B1 hafnium nitride / SevenNet-0 (machine-learned potential) / energy of formation -1.78 eV/atom; vs experimental value: formation enthalpy -88.2 kcal/mol (B1, 298 K)
Ta2AlGe (Immm), on the lattice of Ta2SiGe / r2SCAN meta-GGA / mean distance to the nearest neighbour 2.594 Å / mean distance from the Al site to its 4 nearest neighbours 2.638 Å
rock-salt rubidium iodide (Fm-3m) / r2SCAN meta-GGA / calculated band gap 4.44 eV; vs experimental value: band gap 6.1 eV (rocksalt)
calcite-type manganese carbonate, spins alternating (10-10) planes / PBEsol+U / calculated band gap 3.48 eV
K4NaCrO4 (Pmmn) / PBE+U / largest spin moment on one atom 2.850 μB
silica (I41/amd) / RPBE (remark: without LO-TO splitting) / top optical phonon 897 cm-1; vs experimental value: SiO2 (P42/mnm): highest zone-centre phonon 966.2 cm⁻¹ (Raman)
Mg4Cd3O7 (R-3m) / r2SCAN meta-GGA / volume 10.9 Å³/atom
cubic cesium tin bromide (Pm-3m), +2.4% biaxial strain in the (111) plane, other dimensions held / DFT (PBEsol) / mean distance to the nearest neighbour 3.158 Å / shortest distance from Br to its first shell of neighbours 2.923 Å / longest distance from Br to its first shell of neighbours 2.923 Å
ordered Sn0.1Si0.4Ge0.5 (I-4) / DFT (PBEsol) / transverse speed of sound in a polycrystal 3.408 km/s / elastic Debye temperature 397.1 K
defect chalcopyrite zinc gallium selenide (I-4), +0.75% shear strain between [110] and [001] / DFT (PBEsol) / mean distance to the nearest neighbour 2.434 Å / shortest distance from Ga to its first shell of neighbours 2.430 Å / longest distance from Ga to its first shell of neighbours 2.438 Å
Sr2TiRuO6 (P4/mmm) / DFT-LDA / density of states within about 0.2 eV of the Fermi level 0.382 states/eV per atom
WMoSe3Te, sheet / r2SCAN meta-GGA (remark: doubtful) / electron affinity 4.08 eV
antifluorite Rb2S (Fm-3m), -2% biaxial strain in the (001) plane / DFT (PBE) / energy relative to the unstrained cell 4.715 meV/atom / mean in-plane stress, positive in tension -0.692 GPa
TaCoNi2Al2 (Amm2) / AM05 / volume 12.5 Å³/atom
PbSnO2 (Cmc21) / r2SCAN+rVV10 / hole mass (harmonic mean over directions) 1.035 m_e
Ni2InSb (P21), at 6 GPa / MACE-MPA-0 (machine-learned potential) / volume 15.8 Å³/atom
ordered Fe2As0.5P0.5 (P4mm), +2.4% biaxial strain in the (001) plane / DFT (PBEsol) / lattice constant a 3.575 Å / lattice constant c 5.586 Å / density 7.660 g/cm³ / mean distance to the nearest neighbour 2.254 Å / shortest distance from Fe to its first shell of neighbours 2.231 Å / longest distance from Fe to its first shell of neighbours 2.695 Å
copper indium oxide (Pna21) / DFT (PBE) / energy of formation -0.90 eV/atom
ordered Hf0.25Zr0.75O2 (C2/m) / DFT (PBE) / lattice constant a 11.98 Å / lattice constant b 3.611 Å / lattice constant c 6.254 Å / density 7.234 g/cm³ / mean distance to the nearest neighbour 2.203 Å / β of the conventional cell 100.0 °
RuCo3Si8 (C2/m) / PET-OMat-S (machine-learned potential) / lowest optical phonon at the zone centre (negative if imaginary) 45.12 cm⁻¹
stannite-type Cu2ZnGeTe4, +0.8% biaxial strain in the (001) plane / DFT-LDA / energy relative to the unstrained cell 0.695 meV/atom / mean in-plane stress, positive in tension 0.564 GPa
monoclinic barium bismuthate (C2/m) / SevenNet-0 (machine-learned potential) / volume 17.2 Å³/atom; vs experimental value: volume 16.35 Å³/atom (diffraction)
BiSbSe3, 2D sheet, +4% biaxial strain in its plane / rev-vdW-DF2 (remark: doubtful) / ionization energy 6.17 eV
AlN (Fm-3m), -1% uniaxial strain along [111] / PBE+D3 (remark: without LO-TO splitting) / top optical phonon 475 cm-1; vs experimental value: AlN (F-43m): highest zone-centre phonon 646 cm⁻¹ (film, infrared spectroscopic ellipsometry)